PBE+D3 run on CuPt-ordered GaInSb2 (remark: without LO-TO splitting) finished: ω_max(Γ) = 209 cm⁻¹
DFT (LDA) run on monoclinic Na2AgBi3S6 (sodium silver bismuth sulfide) (space group C2/m), (001) in-plane biaxial strain of +0.5% finished: electron band mass = 0.21 m₀
PET-OMat-S (machine-learned potential) run on CrZnSe2 (space group P3m1) finished: second-order elastic constant C44 = 7.33 GPa, Poisson's ratio (Hill) = 0.404, longitudinal wave velocity of the polycrystalline aggregate = 3.820 km/s, isotropic aggregate VS = 1.532 km/s, ΘD (elastic) = 178.9 K
MACE-MPA-0 (machine-learned potential) run on trigonal NbZr2O6 (niobium zirconium oxide) (space group P-3m1) finished: second-order elastic constant C44 = 148.6 GPa, Poisson's ratio (Hill) = 0.344, longitudinal wave velocity of the polycrystalline aggregate = 7.688 km/s, isotropic aggregate VS = 3.749 km/s, ΘD (elastic) = 561.8 K
SevenNet-0 (machine-learned potential) run on orthorhombic WZrSi2 (tungsten zirconium silicide) (space group Pmc2_1) finished: formation enthalpy = -0.5 eV/atom
DFT-PBE run on hexagonal manganese telluride, (0001) in-plane biaxial strain of +2.4% finished: atomic volume = 24 Å3/atom; vs expt.: unstrained MnTe (P63/mmc): volume = 25.25 Å³/atom (diffraction)
PBE+U run on rhombohedral Ni3SO6 (space group R-3) finished: a = 8.225 Å, cell length c = 9.871 Å
DFT-PBEsol run on monoclinic Al6N5As (space group Cm) finished: atomic volume = 12 Å3/atom
DFT-PBEsol run on orthorhombic PtCuGe2 (platinum copper germanide) (space group Pnnm) finished: electronic DOS in a window of about ±0.2 eV centered on the Fermi energy = 0.344 states/eV per atom
WC run on MgAl (space group Fd-3m) (remark: doubtful) finished: electronic DOS in a window of about ±0.2 eV centered on the Fermi energy = 0.422 states/eV per atom
rev-vdW-DF2 run on GeSe2 (space group P-3m1) finished: lowest ω_opt(Γ) (< 0 if imaginary) = 108.0 cm⁻¹
DFT-PBEsol run on hexagonal MnZnSe2 (manganese zinc selenide) (space group P-6m2) finished: calculated density = 5.119 g/cm3, mean nearest-neighbor separation = 2.495 Å, a = 4.321 Å, cell length c = 5.581 Å, average Se-site bond length (5 nearest neighbors) = 2.613 Å; vs expt.: Zn0.5Mn0.5Se (alloy, wurtzite, P63mc): density = 4.7869 g/cm³ (X-ray density, X-ray diffraction)
DFT-PBEsol run on ZrMo5N6 (space group C2/m) finished: formation enthalpy = -0.8 eV/atom
DFT-PBE run on hexagonal La2ScAlO6 (lanthanum scandium aluminum oxide) (space group P-6m2) finished: electron band mass = 1.04 m₀
DFT-PBE run on MoNi2 (space group I4/mmm) finished: formation enthalpy = 0.0 eV/atom
SevenNet-l3i5 (machine-learned potential) run on cubic cadmium sulphide (space group F-43m), +2% [111] uniaxial strain, lateral dimensions fixed finished: E_strained − E_unstrained = 2.726 meV atom⁻¹, σ_uniaxial (tensile > 0) = 1.669 GPa